| Crystal | Space group | experimental value | Functional | Result |
|---|---|---|---|---|
| nantokite (CuCl) | - | volume = 19.90 Å³/atom (diffraction) | vdW-DF3-opt2 | volume 19 Å³/atom |
| LaCoGe$_{3}$ | I4mm, no. 107 | - | vdW-DF-cx | longitudinal speed of sound 4.95 km/s; transverse speed of sound 2.81 km/s; Debye temperature 353 K |
| orthorhombic ZnSb | - | volume = 24.41 Å³/atom (diffraction) | HSE06+D3 | volume 23 Å³/atom |
| Co$_{2}$Al$_{5}$ | P6$_{3}$/mmc, no. 194 | - | r2SCANh | spin moment of Co 0.00 μB |